Computed values

Al<sub>8</sub>BC<sub>5</sub> (R-3m), [0001] axis strained uniaxially by -0.8% by vdW-DF-C09 (remark: doubtful) -> average DOS within approximately ±0.4 eV of the Fermi level 0.177 states/eV per atom
HfGeO4 (P-4m2) by PBE -> atomic volume 10.8 Å³ per atom; vs experimental value: HfGeO4 (I41/a): volume = 10.34 Å³/atom (diffraction)
Ge3Si (P3m1), +3.6% shear strain between [1-100] and [0001] by PBE0 (remark: doubtful: the step to a band edge, which was taken from another method's bands, may not hold here) -> calculated energy band gap 1.23 eV
CuPt-ordered GaP<sub>0.5</sub>As<sub>0.5</sub>, [11-20] axis strained uniaxially by +1% by GFN1-xTB (tight binding) -> strain energy 0.587 meV per atom, uniaxial stress σ (positive in tension) 0.843 GPa
YAl<sub>7</sub>N<sub>8</sub> (Cmmm) by PBEsol -> hole effective mass (harmonic mean over directions) 0.557 m₀
Ta<sub>3</sub>AlC<sub>2</sub> MAX phase by TPSS -> average DOS within approximately ±0.4 eV of the Fermi level 0.190 states/eV per atom
NiCu3Al3 (Cm), -0.75% uniaxial strain along [010] by PBEsol -> average DOS within approximately ±0.2 eV of the Fermi level 0.242 states/eV per atom, strain energy 0.068 meV per atom, uniaxial stress σ (positive in tension) 0.062 GPa
GeSi<sub>2</sub> (P-3m1), biaxially strained by +1.2% in the (0001) plane by Tersoff (force field) -> atomic volume 21.2 Å³ per atom
AsI<sub>3</sub> (R-3) by rev-vdW-DF2 -> m<sub>e</sub>* 0.46 m₀
Mg<sub>5</sub>LaY<sub>4</sub> (P4/mmm), [100] axis strained uniaxially by -1% by PET-OMAD-S (machine-learned potential) -> atomic volume 27.2 Å³ per atom
CsCuO (I4/mmm) by RPBE -> calculated E<sub>g</sub> (direct) 1.239 eV
CdPTe<sub>3</sub> (C2/m) by PBEsol+D3(BJ) (remark: doubtful: the gap is so narrow that the bands may be inverted) -> m<sub>e</sub>* 0.33 m₀
GdScO<sub>3</sub> (P3m1), cell parameters taken from GdLuO<sub>3</sub> by PBEsol (remark: doubtful) -> hole effective mass (harmonic mean over directions) 0.989 m₀
ScPb<sub>2</sub>AsO<sub>6</sub> (Fm-3m) by MACE-MPA-0 (machine-learned potential) -> atomic volume 12.7 Å³ per atom
BeZnSe<sub>2</sub> (P3m1), applied [1-100]–[0001] shear of +1.5% by PET-OMat-S (machine-learned potential) -> lowest zone-center optical phonon frequency (negative if imaginary) 73.72 1/cm
Ag<sub>2</sub>CuSn (P3m1) by r²SCAN -> length of lattice vector a 3.066 angstrom, unit-cell edge length c 8.906 angstrom, density 9.114 g/cm3, average nearest-neighbour interatomic distance 2.747 angstrom, minimum distance from Sn to its nearest neighbors 2.756 angstrom, d<sub>max</sub> from Sn to its first coordination shell 3.075 angstrom
FePtNi (P3m1), biaxially strained by +3% in the (0001) plane by SevenNet-l3i5 (machine-learned potential) -> strain energy 15.52 meV per atom, average in-plane normal stress (+ tensile, − compressive) 4.883 GPa
ordered Ta<sub>0.5</sub>Nb<sub>0.5</sub>C (P-3m1) by PBE -> length of lattice vector a 3.135 angstrom, unit-cell edge length c 5.555 angstrom, density 10.46 g/cm3, average nearest-neighbour interatomic distance 2.275 angstrom
CaI2, sheet by PBE -> electron affinity (EA) 2.82 eV
Zr<sub>3</sub>N<sub>2</sub>O<sub>3</sub> (Cmcm), biaxially strained by +2.4% in the (001) plane, cell otherwise fixed by PBE -> m<sub>e</sub>* 0.99 m₀
NbW<sub>2</sub>Al<sub>6</sub> (C222) by PBEsol -> average DOS within approximately ±0.2 eV of the Fermi level 0.771 states/eV per atom
antiperovskite Co<sub>3</sub>SnC, biaxially strained by -2.4% in the (001) plane by PET-OMat-S (machine-learned potential) -> strain energy 14.61 meV per atom, average in-plane normal stress (+ tensile, − compressive) -9.073 GPa
ordered AlAs<sub>0.5</sub>Sb<sub>0.5</sub> (P-4m2), [100] axis strained uniaxially by -1% by HSE06 -> calculated energy band gap 1.36 eV
NbWO<sub>4</sub> (I-4m2) by PBEsol -> bulk modulus B 220 GPa